Calculated properties

InZnNO [Pmc2$_1$, #26] by r²SCAN -> lattice parameter along the a axis 3.453 Å, b 5.809 Å, lattice constant c 5.452 Å
Zn$_3$Pt$_2$Sr [P6/mmm, #191] by r²SCAN -> lattice parameter along the a axis 5.573 Å, lattice constant c 4.090 Å
CuAu-ordered CuInS2 [P-4m2], Pd substituting for In, 1 in 8 by r²SCAN -> lattice parameter along the a axis 3.910 Å, lattice constant c 5.472 Å, mean distance between the dopant and its 4 nearest neighbours 2.395 Å, volumetric strain based on volume per atom -1.429 %
4H-BaRuO3 [P63/mmc], Cs substituting for Ba (site 1 of 2), 1 in 8 by r²SCAN -> lattice parameter along the a axis 5.766 Å, lattice constant c 9.468 Å, mean distance between the dopant and its 12 nearest neighbours 2.950 Å, volumetric strain based on volume per atom 0.969 %
hexagonal GaYO$_3$ [P6$_3$cm, #185], substitutional Cd impurity at the Ga site (Cd$_{Ga}$), 1/6 substitution by r²SCAN -> lattice parameter along the a axis 6.104 Å, lattice constant c 11.72 Å, mean distance between the dopant and its 5 nearest neighbours 2.183 Å, volumetric strain based on volume per atom 2.599 %
Zn$_3$Cd$_3$S$_2$Se$_4$ [Pm, #6], substitutional P impurity at the S site (P$_{S}$) (next to 2 Cd and 2 Zn), 1/4 substitution by r²SCAN -> lattice parameter along the a axis 7.056 Å, b 4.088 Å, lattice constant c 10.20 Å, mean distance between the dopant and its 4 nearest neighbours 2.400 Å, volumetric strain based on volume per atom 0.037 %
Mo$_3$Zn$_2$O$_8$ [P6$_3$mc, #186], substitutional Sn impurity at the Mo site (Sn$_{Mo}$), 1/6 substitution by r²SCAN (remark: doubtful: this method may have relaxed the cell to another structure than the given one) -> lattice parameter along the a axis 5.952 Å, lattice constant c 9.987 Å, mean distance between the dopant and its 6 nearest neighbours 2.048 Å
Al$_6$Fe [Cmcm, #63], substitutional Co impurity at the Al site (Co$_{Al}$) (site 3 of 3), 1/24 substitution by r²SCAN -> lattice parameter along the a axis 7.427 Å, b 6.347 Å, lattice constant c 8.590 Å, mean distance between the dopant and its 11 nearest neighbours 2.698 Å, volumetric strain based on volume per atom -1.405 %
MgSb$_4$Te$_7$ [P$\bar{3}$m1, #164], substitutional Sn impurity at the Sb site (Sn$_{Sb}$) (site 2 of 2), 1/12 substitution by r2SCAN+D3(BJ) -> lattice parameter along the a axis 4.268 Å, lattice constant c 24.02 Å, mean distance between the dopant and its 6 nearest neighbours 3.086 Å, volumetric strain based on volume per atom -0.438 %
Cd4Zn2S5Te [P1], N substituting for S (site 5 of 5), 1 in 10 by r²SCAN -> lattice parameter along the a axis 3.917 Å, b 6.770 Å, lattice constant c 10.85 Å, mean distance between the dopant and its 4 nearest neighbours 2.069 Å, volumetric strain based on volume per atom -4.521 %
TaCl$_4$ [C2/m, #12] by r2SCAN+D3(BJ) -> lattice parameter along the a axis 11.84 Å, b 6.759 Å, lattice constant c 8.194 Å; vs experiment: a = 11.898, b = 6.775, c = 8.145 Å (diffraction cell quoted from ICSD 402406, on the paper's own axes)
BiAu$_2$NaRb$_3$Sb [Pm, #6] by HSE06 -> lattice parameter along the a axis 6.475 Å, b 6.686 Å, lattice constant c 7.023 Å, crystal density 5.733 g/cc, mean nearest-neighbour distance 3.140 Å, mean interatomic distance between antimony and its 2 nearest neighbouring atoms 2.659 Å
CdI2-type SiS$_2$, substitutional Rh impurity at the Si site (Rh$_{Si}$), 1/9 substitution by r2SCAN+D3(BJ) -> lattice parameter along the a axis 3.309 Å, lattice constant c 5.613 Å, mean distance between the dopant and its 6 nearest neighbours 2.339 Å, volumetric strain based on volume per atom -2.014 %
Ba3SrNb2O9 [P-3m1] by PBEsol -> lattice parameter along the a axis 5.899 Å, lattice constant c 7.709 Å, crystal density 5.928 g/cc, mean nearest-neighbour distance 2.157 Å, mean interatomic distance between niobium and its 3 nearest neighbouring atoms 1.888 Å
ZnY$_3$N [Pnma, #62], substitutional Ga impurity at the Zn site (Ga$_{Zn}$), 1/8 substitution by PBEsol -> lattice parameter along the a axis 6.686 Å, b 9.353 Å, lattice constant c 6.599 Å, mean distance between the dopant and its 5 nearest neighbours 3.019 Å, volumetric strain based on volume per atom 0.053 %
CoTiSi$_4$ [R$\bar{3}$m, #166], substitutional Ni impurity at the Si site (Ni$_{Si}$) (6-fold site), 1/16 substitution by r²SCAN -> lattice parameter along the a axis 3.606 Å, lattice constant c 23.02 Å, mean distance between the dopant and its 6 nearest neighbours 2.361 Å, volumetric strain based on volume per atom -0.276 %
Hf$_4$SbAs$_2$P [P$\bar{6}$m2, #187] by r²SCAN -> lattice parameter along the a axis 3.807 Å, lattice constant c 12.92 Å, crystal density 10.40 g/cc, mean nearest-neighbour distance 2.687 Å, shortest nearest-neighbor distance 2.638 Å
AlN [Fm-3m] by HSE06 -> lattice parameter along the a axis 4.031 Å, crystal density 4.158 g/cc, mean nearest-neighbour distance 2.015 Å, mean interatomic distance between aluminum and its 6 nearest neighbouring atoms 2.015 Å; vs experiment: a = 4.045 Å (rock-salt (B1), X-ray powder diffraction); AlN (wurtzite, P63mc): density = 3.3 g/cm³ (298 K)
marcasite-type RuN$_2$ by r²SCAN -> lattice parameter along the a axis 4.066 Å, b 4.887 Å, lattice constant c 2.710 Å, crystal density 7.960 g/cc, mean nearest-neighbour distance 1.574 Å, shortest nearest-neighbor distance 1.331 Å; vs experiment: a = 4.073, b = 4.888, c = 2.707 Å (on the paper's own axes)
anti-Ruddlesden–Popper Bi$_2$Ca$_4$O by r²SCAN -> lattice parameter along the a axis 4.734 Å, lattice constant c 16.52 Å; vs experiment: a = 4.719 Å
In$_2$Ag$_2$Se$_3$Te [C2, #5], substitutional P impurity at the Te site (P$_{Te}$), 1/4 substitution by r²SCAN -> lattice parameter along the a axis 13.48 Å, b 6.163 Å, lattice constant c 6.202 Å, mean distance between the dopant and its 4 nearest neighbours 2.467 Å, volumetric strain based on volume per atom -2.290 %
Ba6Ge2O [P21/c], F substituting for O, 1 in 4 by r²SCAN -> lattice parameter along the a axis 7.586 Å, b 8.236 Å, lattice constant c 13.34 Å, mean distance between the dopant and its 6 nearest neighbours 2.926 Å, volumetric strain based on volume per atom 0.721 %
CoTa$_2$ [I4/mcm, #140], substitutional Nb impurity at the Ta site (Nb$_{Ta}$), 1/16 substitution by r²SCAN -> lattice parameter along the a axis 6.079 Å, lattice constant c 4.968 Å, mean distance between the dopant and its 15 nearest neighbours 2.973 Å, volumetric strain based on volume per atom 0.045 %
KN$_2$O$_2$SF$_5$ [P2$_1$/m, #11] by r2SCAN+D3(BJ) -> lattice parameter along the a axis 5.133 Å, b 5.338 Å
Ti$_2$Rh$_3$Ir$_3$ [Pmmm, #47] by r²SCAN -> lattice parameter along the a axis 3.832 Å, b 3.843 Å, lattice constant c 7.663 Å, crystal density 14.44 g/cc, mean nearest-neighbour distance 2.708 Å, mean interatomic distance between titanium and its 12 nearest neighbouring atoms 2.712 Å
Au5In2 [C2/c] by PBEsol -> lattice parameter along the a axis 13.14 Å, b 5.136 Å, lattice constant c 7.553 Å, crystal density 15.89 g/cc, mean nearest-neighbour distance 2.860 Å, conventional unit-cell parameter β 95.18 deg
NbLa$_3$O$_7$ [Cmcm, #63], substitutional Ca impurity at the La site (Ca$_{La}$) (4-fold site), doped with 8.33% calcium by r²SCAN -> lattice parameter along the a axis 11.15 Å, b 7.627 Å, lattice constant c 7.748 Å, mean distance between the dopant and its 4 nearest neighbours 2.400 Å, volumetric strain based on volume per atom 0.046 %
Ga$_6$IrBa [P4/mmm, #123], substitutional La impurity at the Ba site (La$_{Ba}$), 1/4 substitution by r²SCAN -> lattice parameter along the a axis 4.377 Å, lattice constant c 8.230 Å, mean distance between the dopant and its 16 nearest neighbours 3.410 Å, volumetric strain based on volume per atom -1.623 %
WMoTe4 [Pmn21], As substituting for Te (site 1 of 4), 12.5% As by r2SCAN+D3(BJ) -> lattice parameter along the a axis 3.479 Å, b 6.318 Å, lattice constant c 13.63 Å, mean distance between the dopant and its 3 nearest neighbours 2.642 Å, volumetric strain based on volume per atom -3.854 %
SnGe2SSe2 [P1] by PBEsol -> lattice parameter along the a axis 3.959 Å, b 8.078 Å, lattice constant c 8.905 Å
Y4Sb3Bi [Pm-3m], As substituting for Bi, 1 in 4 by r²SCAN -> lattice parameter along the a axis 6.209 Å, mean distance between the dopant and its 6 nearest neighbours 2.990 Å, volumetric strain based on volume per atom -1.445 %
AlRu$_2$LaO$_6$ [Pmn2$_1$, #31], substitutional Ba impurity at the La site (Ba$_{La}$), 1/4 substitution by PBEsol -> lattice parameter along the a axis 7.537 Å, b 5.559 Å, lattice constant c 5.190 Å, mean distance between the dopant and its 8 nearest neighbours 2.623 Å, volumetric strain based on volume per atom 0.925 %